DFT results

| Crystal | Space group | experiment | Functional | Remark | Result |
|---|---|---|---|---|---|
| CaHg3Cd3O6(OH)Cl | P-3m1 | - | HSE06+D3 | - | calculated E_g (direct) 2.35 eV; calculated fundamental gap including spin–orbit effects 2.36 eV; D_calc 7.32 g/cm3; decomposition energy ΔE_d (compound minus competing phases) 24 meV atom⁻¹ |
| TlGaTe2 (thallium gallium telluride) | C2 | - | HSE06 | - | calculated E_g (direct) 1.53 eV; D_calc 6.27 g/cm3; decomposition energy ΔE_d (compound minus competing phases) 8 meV atom⁻¹ |
| BeSi4O9 | C2 | - | HSEsol | - | calculated E_g (direct) 7.73 eV; D_calc 2.66 g/cm3; decomposition energy ΔE_d (compound minus competing phases) 32 meV atom⁻¹ |
| ordered K1.5Na1.5Be2ZnP3 | C2/m | - | HSE06 | - | calculated E_g (direct) 2.17 eV |
| Ca3Sn2Se2S3 | I4/mmm | - | HSE06 | - | calculated E_g (direct) 0.21 eV; calculated fundamental gap including spin–orbit effects 0.15 eV |
| monoclinic zirconia | P21/c | smallest direct gap 5.3 eV (monoclinic, electron energy loss spectroscopy) | HSE06 | - | calculated E_g (direct) 5.26 eV |
| Na4Mg3ZnH12 | P-1 | - | HSE06 | - | calculated E_g (direct) 3.14 eV |
| Cs8Na2In2OS7 | P1 | - | HSE06 | - | calculated E_g (direct) 3.57 eV; calculated fundamental gap including spin–orbit effects 3.56 eV |
| beta-lithium gallate | - | optical gap 5.6 eV (at an unstated temperature, on a sample made by ion exchange), band gap 5.2 eV | HSE06 | - | calculated E_g (direct) 5.09 eV; calculated fundamental gap including spin–orbit effects 5.09 eV |
| ordered SnTe0.25Se0.75 | P213 | - | HSE06 | - | calculated E_g (direct) 1.38 eV; calculated fundamental gap including spin–orbit effects 1.27 eV |
| AgAlGe2S4 | P21/c | - | HSE06 | - | calculated E_g (direct) 2.78 eV; calculated fundamental gap including spin–orbit effects 2.56 eV |
| AgZn2ScO4 | P-3m1 | - | HSE06 | - | calculated E_g (direct) 3.17 eV; calculated fundamental gap including spin–orbit effects 2.77 eV; D_calc 5.59 g/cm3; decomposition energy ΔE_d (compound minus competing phases) 5 meV atom⁻¹ |
| Cs2Ba4Hf3Ta2O16 | I4/mmm | - | HSE06 | - | calculated E_g (direct) 3.69 eV |
| hexagonal molybdenum ditelluride | - | smallest direct gap 1.03 eV (room-temperature photoluminescence), band gap 0.88 eV (2H, 300 K, infrared measurement at ambient conditions) | HSE06 | - | calculated E_g (direct) 1.41 eV; calculated fundamental gap including spin–orbit effects 1.14 eV |
| Mg3In2AlP3Se2S | Pmc21 | - | HSE06 | - | calculated E_g (direct) 2.55 eV |
| AgCu2VTe4 | P-42m | - | HSE06 | - | calculated E_g (direct) 1.28 eV; calculated fundamental gap including spin–orbit effects 0.99 eV |
| TiVO4(OH) | P21/c | - | r2SCAN+U | - | calculated E_g (direct) 2.90 eV |
| BiScO3 | C2/c | - | HSE06 | - | calculated E_g (direct) 4.05 eV; calculated fundamental gap including spin–orbit effects 3.62 eV |
| EuB2O4 | Pccn | EuB2O4 (Pbcn): density 4.61 g/cm³ | HSE06 | - | calculated E_g (direct) 3.20 eV; calculated fundamental gap including spin–orbit effects 3.02 eV; D_calc 4.89 g/cm3; decomposition energy ΔE_d (compound minus competing phases) 6 meV atom⁻¹ |
| Dy15AsO24 | P1 | - | HSE06 | 4f levels left out | calculated E_g (direct) 4.79 eV; calculated fundamental gap including spin–orbit effects 4.71 eV |
| Cs2TiTe3 | C2/m | - | HSE06 | - | calculated E_g (direct) 1.44 eV |
| GdTaO4 (gadolinium tantalate) | P21/c | - | HSE06 | - | calculated E_g (direct) 5.44 eV |
| Ca5CuV3O13 | P63/m | - | HSE06 | - | calculated E_g (direct) 3.34 eV |
| Sc2TiO5 | P21/m | - | HSE06 | - | calculated E_g (direct) 5.41 eV; D_calc 3.63 g/cm3; decomposition energy ΔE_d (compound minus competing phases) -22 meV atom⁻¹ |